Simulation summary

## K2Mg2SbBi (P4mm)
GGA-PBEsol results
remark: doubtful
static dielectric constant ε0: 14.1

## CaPbSeO6 (P312)
GGA-PBEsol results
static dielectric constant ε0: 13.1

## LaAsO3 (R3m)
r²SCAN+D3(BJ) results
remark: doubtful: it relaxed to a cell whose proportions differ from the given one's by over 8%
static dielectric constant ε0: 8.3

## rutile MgF2 (P42/mnm)
GGA-PBEsol results
static dielectric constant ε0: 5.4
observed: static permittivity 5.29 (at 300 K, by the two-fluid substitution method, on a polycrystal)

## Sn2ZrO4 (P42/mbc)
r²SCAN+D3(BJ)-ATM results
static dielectric constant ε0: 16.8

## KTlO (C2/m), -3.6% uniaxial strain along [010], other dimensions held
GGA-PBEsol results
static dielectric constant ε0: 10.0

## hexalithium uranate (R-3m), +2% biaxial strain in the (0001) plane
r²SCAN+D4 results
static dielectric constant ε0: 6.8

## BeZnTe2 (P-4m2), +1.5% biaxial strain in the (001) plane
GGA-PBEsol results
static dielectric constant ε0: 10.2

## CaMg2S3 (C2/m)
GGA-PBEsol results
static dielectric constant ε0: 14.9

## Na2ZnSnSe4 (I-42m)
GGA-PBEsol results
static dielectric constant ε0: 15.8

## GaP (R-3m), +4.5% shear strain between [11-20] and [1-100]
GGA-PBEsol results
remark: doubtful
static dielectric constant ε0: 13.9
observed: unstrained GaP (zinc blende, F-43m): static permittivity 11.11 (300 K)

## PbCuSeF (P4/nmm)
GGA-PBEsol results
remark: doubtful
static dielectric constant ε0: 49.7